| Formula | Symmetry | Case | Theory | Remark | Result | expt. |
|---|---|---|---|---|---|---|
| hexagonal NdFeNi₄ | No. 187 | - | DFT-PBEsol | - | volume 13.4 Å³/atom | - |
| orthorhombic Mn₂CoNi | No. 47 | - | DFT-PBEsol | - | formation energy -0.03 eV/atom | - |
| tetragonal GeSi₅ | No. 119 | - | DFT (LDA) | without LO-TO splitting | highest zone-center phonon frequency 506 cm-1 | - |
| Sr5FeCr4O14 | P-3m1 | - | DFT-r2SCAN | - | largest spin moment on one atom 3.910 μB | - |
| rhombohedral Co₄SiGe₃ | No. 146 | +2% biaxial strain in the (0001) plane, other dimensions held | DFT-PBEsol | - | mean distance to the nearest neighbour 2.340 Å; shortest distance from Co to its first shell of neighbours 2.291 Å; longest distance from Co to its first shell of neighbours 2.866 Å | - |
| tetragonal Sr₂TiNbO₆ | No. 123 | +1.6% uniaxial strain along [110] | DFT-r2SCAN | - | density of states within about 0.2 eV of the Fermi level 0.201 states/eV per atom; energy relative to the unstrained cell 2.376 meV/atom; uniaxial stress, positive in tension 3.993 GPa | - |
| trigonal InGa₂Sb₂As | No. 156 | at 6 GPa | DFT-r2SCAN | - | calculated band gap 0.64 eV | - |
| RuNi2Si6 | P-3m1 | - | DFT-PBEsol | - | lattice constant a 3.853 Å; lattice constant c 9.523 Å; density 5.249 g/cm³; mean distance to the nearest neighbour 2.346 Å | - |
| Cu6Al5 | C2/c | +3% biaxial strain in the (001) plane, other dimensions held | EAM (force field) | - | energy relative to the unstrained cell 19.86 meV/atom; mean in-plane stress, positive in tension 7.107 GPa | - |
| Ga5AlN6 | Cm | +1.6% biaxial strain in the (010) plane | GFN1-xTB (tight binding) | - | volume 13.1 Å³/atom | - |
| hcp lanthanum | No. 194 | - | DFT-PBEsol | - | density 6.689 g/cm³; mean distance to the nearest neighbour 3.649 Å; lattice constant a 3.658 Å; lattice constant c 5.950 Å; mean distance from the La site to its 12 nearest neighbours 3.654 Å | La (hexagonal, P63/mmc): density 6.15 g/cm³ |
| trigonal NaAgCrF₆ | No. 150 | - | PBE+U | - | net magnetic moment 0.22 μB/atom | - |
| tetragonal Lu₂CH₂ | No. 119 | - | PET-OMAD-S (machine-learned potential) | without LO-TO splitting | highest zone-center phonon frequency 1620 cm-1 | - |
| tantalum diselenide (TaSe₂) | - | freestanding sheet, +2.4% biaxial strain in its plane | DFT-r2SCAN | - | work function 5.62 eV | - |
| orthorhombic MnFeNi₂P₂ | No. 31 | +2% biaxial strain in the (001) plane, other dimensions held | DFT-PBEsol | - | mean distance to the nearest neighbour 2.197 Å; shortest distance from Mn to its first shell of neighbours 2.257 Å; longest distance from Mn to its first shell of neighbours 2.393 Å | - |
| WP | P-6m2 | -1.5% biaxial strain in the (0001) plane | PET-OMat-S (machine-learned potential) | - | volume 14.3 Å³/atom | unstrained WP (Pnma): volume 14.39 Å³/atom (diffraction) |
| hexagonal zirconium nitride (ZrN) | No. 194 | -4.5% biaxial strain in the (0001) plane | DFT-PBEsol | without LO-TO splitting | highest zone-center phonon frequency 645 cm-1 | - |
| monoclinic Al₈P₃As₅ | No. 6 | -3.6% uniaxial strain along [001], other dimensions held | DFT-PBEsol | - | lowest optical phonon at the zone centre (negative if imaginary) 57.20 cm⁻¹ | - |
| monoclinic Co₈Si₃Ge | No. 6 | no spin | DFT-r2SCAN | doubtful: it includes the strain energy of another functional's geometry | energy relative to the ferromagnetic start 59.97 meV per Co atom | - |
| rorisite (CaFCl) | P4/nmm | - | DFT-PBEsol | - | elastic constant C33 71.27 GPa; elastic constant C44 34.03 GPa; Poisson's ratio (Hill average) 0.286; longitudinal speed of sound in a polycrystal 5.637 km/s; transverse speed of sound in a polycrystal 3.086 km/s; elastic Debye temperature 400.8 K | - |
| tetragonal Ta₃W₂Cr₃N₄ | No. 99 | +1.2% biaxial strain in the (001) plane | DFT-PBE | - | density of states within about 0.4 eV of the Fermi level 0.403 states/eV per atom; energy relative to the unstrained cell 6.872 meV/atom; mean in-plane stress, positive in tension 7.979 GPa | - |
| GaAlO3 | Cm | -1.5% biaxial strain in the (001) plane | DFT-PBEsol | - | volume 9.8 Å³/atom | - |
| Ca4Al6O13 | I-43m | - | HSE06@PBE | - | calculated smallest direct gap 5.494 eV | - |
| monoclinic Ge₇Si₅ | No. 8 | -2.4% biaxial strain in the (001) plane | GFN1-xTB (tight binding) | - | energy relative to the unstrained cell 11.46 meV/atom; mean in-plane stress, positive in tension -3.327 GPa | - |